compound, symmetry, system, theory, remark, result, experimental value
hexagonal magnesium diboride, -, "F_B defect, 1 in 48", r²SCAN+SOC, -, density of states within about 0.4 eV of the Fermi level 0.169 states/eV per atom, -
scandium aluminum oxide Sc6Al2O, Fm-3m, -, DFT-HSE06, -, density of states within about 0.2 eV of the Fermi level 0.821 states/eV per atom, -
intermetallic Mg3Y3Pt2Al, P31m, "La_Y defect, 1 in 9", DFT-r2SCAN, -, lattice constant a 7.618 Å; lattice constant c 3.984 Å; mean distance from the doped site to its 11 nearest neighbours 3.266 Å; change in volume per atom 1.173 %, -
cerium yttrium rhodium phosphide Ce3YRh4P4, C2, -, DFT-HSE06, -, density of states within about 0.4 eV of the Fermi level 0.557 states/eV per atom; energy of mixing from YRhP and CeRhP in the I41md structure 1.844 meV/atom, -
Cd4ZnTe5, I-4, "(100) surface, 20.2 Å film", DFT-PBEsol, -, ionization energy 5.16 eV, -
CdIn2GeAs4, I-42m, "(100) surface, 15.1 Å film", PBEsol+D3, doubtful: it includes the strain energy of another functional's geometry, surface energy 1.15 J/m2, -
TiNi2Al, P63/mmc, "neutral Ni-on-Ti antisite, 32-atom cell, from the pure elements", DFT-PBEsol, -, defect formation energy 1.82 eV, -
barium vanadium oxide Ba2V3O9, P21, "Rh_V defect (site 2 of 3), 1 in 6", DFT-PBEsol, -, net spin moment of the cell 2 μB; largest spin moment on one atom 0.513 μB, -
HfTaS2Se2, C2/m, "Br substituting for S, 1 in 12", rVV10, -, density of states within about 0.4 eV of the Fermi level 0.335 states/eV per atom, -
Ba8Sr3CaN4Bi4, I4/mmm, -, SevenNet-0 (machine-learned potential), -, energy of formation -0.82 eV/atom, -
manganese gallium germanide MnGaGe, I4/mmm, -, DFT-PBEsol, -, net moment 0.55 μB/atom, "MnGaGe (P4/nmm): saturation moment per atom = 0.5533 μB (4.2 K, saturation magnetization)"
TiTaNb2C3, R3m, "(11-20) surface, 7.8 Å film", r²SCAN+SOC, doubtful: it includes the strain energy of another functional's geometry, surface energy 3.41 J/m2, -
cesium lithium chromium iodide Cs2LiCrI6, P-3m1, "Te_I defect, 1 in 18", r²SCAN+rVV10, -, net spin moment of the cell 10 μB; largest spin moment on one atom 3.199 μB, -
calcium silver germanide Ca3Ag2Ge4, C2/m, -, BEEF-vdW, -, density of states within about 0.2 eV of the Fermi level 0.386 states/eV per atom, -
intermetallic TiVRuSn, F-43m, -, PBEsol+SOC, -, net moment 0.73 μB/atom, -
Ba4SbTe2Br (100), I4/mmm, 10.3 Å film, DFT-HSE06, -, theoretical smallest direct gap 1.296 eV, -
yttrium hafnium nitride YHf2N3, C2/m, "B_N defect (site 1 of 2), 1 in 15", DFT-r2SCAN, doubtful, substitution energy 2.50 eV, -
silver tin selenide Ag2SnSe3, Imm2, "(010) facet, 12.6 Å film", DFT-HSE06, doubtful, theoretical band gap 0.41 eV, "bulk Ag2SnSe3 (phase not stated): band gap = 0.81 eV (293 K, photoelectric gap, photoconductivity)"
cubic Laves phase YbRh2, -, "V_Rh^× defect, 24-atom cell, Yb-rich", SevenNet-l3i5 (machine-learned potential), -, defect formation energy 0.84 eV, -
trirutile MgBi2O6, -, -, optB88-vdW, -, theoretical widest gap near the Fermi level 2.101 eV, "band gap = 1.66 eV (trirutile, powder, UV-Vis diffuse reflectance)"
intermetallic BaAu2 (100), I41/amd, 8.9 Å film, HSE12, -, density of states within about 0.2 eV of the Fermi level 0.358 states/eV per atom, -
intermetallic Mg3Y2Cu (10-10), P63/mmc, 5.1 Å film, DFT-PBEsol, doubtful, density of states within about 0.2 eV of the Fermi level 1.112 states/eV per atom, -
silver tin chromium selenide AgSnCrSe3, Cmcm, "(110) facet, 10.8 Å film", DFT-r2SCAN, doubtful, work function 5.25 eV, -
indium vanadium oxide In2VO5, Cmcm, "(001) facet, 15.4 Å film", DFT-PBEsol, -, density of states within about 0.2 eV of the Fermi level 0.214 states/eV per atom; spin polarisation near the Fermi level 91.66 %; largest spin moment on one atom 1.050 μB, -
intermetallic Mg4In3, P63/m, "Ag_Mg defect (next to 9 In and 3 Mg), 1 in 16", rev-vdW-DF2, -, density of states within about 0.4 eV of the Fermi level 0.388 states/eV per atom, -
Ba3Mg6Pt3Ag2Au, Fmm2, -, DFT-PBEsol, -, mean distance from Ag to its 5 nearest neighbours 2.828 Å, -
Ag5Cu4, Fmmm, "(010) surface, 8.1 Å film", r²SCAN+D4, -, work function 4.29 eV, -
intermetallic MgSc2Au4In, R-3m, "V_In^× defect, 32-atom cell, from the pure elements", DFT-r2SCAN, -, defect formation energy 1.71 eV, -
intermetallic YCu4Zn2, I4/mmm, "Y_Cu^× defect, 28-atom cell, from the pure elements", r²SCAN+rVV10, -, defect formation energy 1.64 eV, -
lithium ruthenium oxide LiRuO3, R-3c, "(11-20) facet, 5.1 Å film", DFT-HSE06, -, density of states within about 0.2 eV of the Fermi level 0.274 states/eV per atom, -
Sc3ZnAl2, P4/mmm, "(110) surface, 9.3 Å film", DFT-HSE06, -, work function 3.76 eV, -
KLaGeSe4, P21, "neutral Se vacancy (site 1 of 4), 28-atom cell", DFT-r2SCAN, -, theoretical widest gap near the Fermi level 1.974 eV; theoretical gap between filled and empty levels 1.974 eV, -